crystal, space group, system, theory, remark, result, measured
TiTaZnC, R3m, -, PBEsol, without LO-TO splitting, top zone-centre optical mode 694 1/cm, -
ordered Al0.75Ga0.25N, P-43m, -, HSE06, -, calculated E_gap 4.66 eV, "Al0.75Ga0.25N (alloy, wurtzite, P63mc): band gap 5.25 eV (film, 300 K, deep-UV photoluminescence)"
Al3WTi2, P2/m, -, HSE12s+SOC, -, mean atomic volume 15.6 Å³/atom, -
cubic titanium trialuminide, -, -, HSE06, -, ΔHf -0.41 eV per atom, "TiAl3 (I4/mmm): formation enthalpy -34 kcal/mol, or -0.369 eV/atom"
SnTiNb2S8, P-1, -, rev-vdW-DF2, -, D(E) averaged from about 0.4 eV below to about 0.4 eV above EF 0.420 states/eV per atom, -
Nb2Ba2O7, C2/m, +3% uniaxial strain along [010], PBEsol, -, calculated smallest direct gap 4.360 eV, -
CsNa2SbSe3S, Cm, -, r2SCAN, -, effective mass of electrons 0.88 mₑ, -
Sn7C, Cm, -, r2SCAN, -, crystallographic density Dx 5.894 g/cm³; average nearest-neighbor distance 2.532 angstrom; cell length a 16.11 angstrom; b-axis lattice constant 4.391 angstrom; lattice parameter c 7.482 angstrom; β (conventional cell) 116.2 °, -
ordered Mg0.5Zn0.5S, Pna21, "+1% biaxial strain in the (001) plane, other dimensions held", HSE06, -, calculated smallest direct gap 3.901 eV, -
WV2SiC4, P3m1, -, PBEsol, -, D(E) averaged from about 0.2 eV below to about 0.2 eV above EF 0.584 states/eV per atom; G_Hill 75.45 GPa; polycrystalline Young's modulus (Hill) 203.8 GPa; elastic stiffness c11 332.0 GPa; elastic stiffness c12 158.0 GPa; elastic stiffness c13 175.4 GPa, -
Al3W8B, P422, -, r2SCAN, -, cell length a 5.964 angstrom; lattice parameter c 4.892 angstrom; crystallographic density Dx 14.91 g/cm³; average nearest-neighbor distance 2.457 angstrom, -
CuLaSb, P-6m2, -, rev-vdW-DF2, -, D(E) averaged from about 0.2 eV below to about 0.2 eV above EF 0.835 states/eV per atom; Fermi velocity averaged over the Fermi surface 2.962 10⁵ m/s, -